With LDA against the same structure, we obtain for lutetium oxychloride (LuOCl) in #129 (compare: structure) a LDA energy above the lower-energy polymorph in the trial report of 42 meV/atom.
Calculations on K2SiAs2 in #72 with HSE06 yield a computed min. direct gap of 2.11 eV, a calculated density of 2.85 g/cm3 and an energy above the convex hull of competing phases of -116 meV/atom.
Calculations on CsFeO2 in #46 with r²SCANh yield a computed min. direct gap of 4.38 eV and a calculated density of 4.98 g/cm3.
Calculations on stannous fluoride (SnF2) in #76 with HSE06+D3 yield a formation energy per atom of -2.26 eV per atom. Measurements on SnF2 (C2/c) find a formation enthalpy of -672.1 kJ/mol (at 298 K, by solution calorimetry).
With r²SCAN+rVV10, we obtain for NaCo3O6 in C2/m a maximum local magnetic moment of 0.89 μB, a saturation magnetization of 0.00 T, an abs(P(E_F)) of 100 % and a ferromagnetic stabilization energy relative to the lowest competing magnetic order of -11.6 meV per magnetic atom.
With r²SCAN+rVV10, we obtain for NaSbO2(OH)2 in #18 a magnetic moment per atom of 0.00 Bohr magnetons per atom.
With r²SCAN, we obtain for InAlSb2 in I-42d a magnetic moment per atom of 0.00 Bohr magnetons per atom.
Calculations on LiPdO2 in #12 (double counting: following, kelvin: 600) with PBEsol+DMFT at 600 K yield a magnetic-ion contribution to the states at the poorer edge of the DMFT gap (0 if there is no gap or a wide band sets it) of 52 %.
Calculations on GdAgAl3 in #107 with r²SCAN yield a calculated density of 5.81 g/cm3, an energy above the convex hull of competing phases of 2 meV/atom, an energy of cohesion of 3.93 eV per atom and a density of states at the Fermi level of 0.25 per eV per atom.
Calculations on TlLuOS in #164 with HSE06 yield a computed bandgap energy of 2.18 eV.
Calculations on KBaBr3 in #148 with r²SCAN+rVV10 yield a calculated density of 3.35 g/cm3, an energy above the convex hull of competing phases of 85 meV/atom and an energy of cohesion of 3.76 eV per atom.
Calculations on U2ReC2 in #139 (spin-unpolarized) with r²SCAN yield a shear modulus μ of 44.4 GPa and a modulus of elasticity in tension of 124 GPa.